1. 1T-VTe2 (P-3m1), Sb substituting for V, 1 in 9: HISS net spin moment of the cell 11.86 μB, largest spin moment on one atom 2.026 μB
2. Ni8Pt (I4/mmm): HSEsol net moment 0.79 μB per atom
3. InNZr2 MAX phase, W_{Zr}, 25% W substitution: DFT (r2SCAN) lattice constant a 3.287 Å, lattice constant c 14.36 Å, mean distance from the doped site to its 3 nearest neighbours 2.121 Å, change in volume per atom -3.891 %
4. Fe6Ge2P (P-62m), (10-10) slab, 21.8 Å thick film: MACE-MPA-0 (machine-learned potential) surface energy 1.59 J/m²
5. Hf4In2N7Sc (C2/m), V_{N}^0 (next to 6 Hf), 28-atom supercell, elemental reference states: DFT (PBEsol) defect formation energy 4.63 eV
6. chalcopyrite silver aluminum telluride: EV93 calculated widest gap near the Fermi level 1.629 eV, calculated gap between filled and empty levels 1.629 eV [expt.: band gap = 2.27 eV (chalcopyrite, 300 K)]
7. N5ScZr4 (I4/m), (110) slab, 15.2 Å thick film: DFT (r2SCAN) surface energy 2.35 J/m²
8. Pt4SSe4Te3 (P1), Fe_{Pt} (next to 1 S, 1 Se and 4 Te), site fraction 1/8: rVV10 lattice constant a 3.888 Å, lattice constant b 6.688 Å, lattice constant c 11.38 Å, mean distance from the doped site to its 6 nearest neighbours 2.529 Å, change in volume per atom -1.525 %
9. AsS2Sc3 (Immm), S_{i}^0, 30-site supercell: hybrid DFT (HSE06) density of states within about 0.4 eV of the Fermi level 0.345 states/eV per atom
10. Tl3AsSe3 (thallium arsenic selenide) (R3m): TASK calculated band gap 1.70 eV [expt.: band gap = 1.3 eV]
11. CdBr2, Tl substituting for Cd in a sheet, 1 in 12: r2SCAN+rVV10 substitution energy 1.57 eV
12. CaCdPH (P63mc), Sc substituting for Ca, 1 in 8: MS-B86bl (remark: doubtful) substitution energy 1.42 eV
13. Cr3Pd2 (I4/mmm): MACE-MPA-0 (machine-learned potential) (remark: doubtful: it relaxed to a cell whose proportions differ from the given one's by over 8%) volume 13.7 Å³ per atom
14. CrGaSe3 (Cmc2_1), 2D sheet, number of layers: 1: r2SCAN+rVV10 net moment 0.60 μB per atom
15. PtTe5 (Cmmm), (100) slab, 4.1 Å thick film: MS-B86bl (remark: doubtful) density of states within about 0.2 eV of the Fermi level 0.621 states/eV per atom
16. CuAu-ordered copper indium sulfide: vdW-DF3-opt1 energy of formation -0.58 eV per atom [expt.: CuInS2 (I-42d): formation enthalpy = -222 kJ/mol (give or take 0.034, from 902 to 1,110 K, by Knudsen-cell mass spectrometry)]
17. hexagonal Bi2Ge2Te5: r2SCAN+rVV10 calculated gap between filled and empty levels 0.000 eV
18. Al3Ru2 (I4/mmm), Ga_{Ru}, site fraction 1/18: optB88-vdW density of states within about 0.4 eV of the Fermi level 0.268 states/eV per atom
19. CoNi2W (I4/mmm), (100) slab, 5.2 Å thick film: DFT (PBEsol) density of states within about 0.2 eV of the Fermi level 1.192 states/eV per atom, spin polarisation near the Fermi level -29.47 %, largest spin moment on one atom 1.142 μB
20. S2Se6TaW3 (P3m1), N_{S} (site 2 of 2), site fraction 1/6: rMS-RPBEl (remark: doubtful: it includes the strain energy of another functional's geometry) substitution energy 1.84 eV
21. MoNiTi4 (P4/mmm), V_{Mo}^0, 24-site supercell: DFT (r2SCAN) mean outward shift of the defect site's first shell of neighbours -0.012 Å, largest shift of a host atom 0.091 Å
22. GaMgSc (Pnma), (010) slab, 8.7 Å thick film: PET-OMat-S (machine-learned potential) surface energy 1.16 J/m²
23. CaCuGa2Pt (I-4m2), (100) slab, 8.2 Å thick film: r2SCAN+SOC work function 3.71 eV
24. Bi2SeTe2 (P2_1/m), (010) slab, 10.8 Å thick film: TM (remark: doubtful: the cell's symmetry or starting geometry may have kept it from a lower structure) ionization potential 5.11 eV
25. CaPbSnSrTe4 (P2/m): r2SCAN0 (remark: doubtful: it includes the strain energy of another functional's geometry) energy of mixing from SrCaSn2Te4 and SrCaPb2Te4 in the P2/m structure -2.137 meV/atom
26. InSn3 (P-6m2): DFT (PBEsol) volume 26.1 Å³ per atom
27. Ga3Al2P4Sb (R3m), (11-20) surface, 5.9 Å film: SCAN+rVV10 ionization potential 5.32 eV
28. 4H-silver, Nb_{Ag} (site 1 of 2), site fraction 1/36: hybrid DFT (HSE06) density of states within about 0.4 eV of the Fermi level 0.309 states/eV per atom
29. Cl6Cs2MnTl (Fm-3m), (110) slab, 7.5 Å thick film: DFT (LDA) (remark: doubtful: it includes the strain energy of another functional's geometry) surface energy 0.26 J/m²
30. Li3NbO4 (I-43m): GW (G0W0@r2SCAN) calculated widest gap near the Fermi level 6.180 eV, calculated gap between filled and empty levels 6.180 eV
31. HfN4Nb2Zr (P-6m2), V_{N}^0 (next to 3 Nb and 3 Zr), 32-site supercell: MGGAC density of states within about 0.4 eV of the Fermi level 0.371 states/eV per atom
32. Al3GaInP5 (R3m), (11-20) slab, 7.8 Å thick film: HSE03 calculated band gap 1.89 eV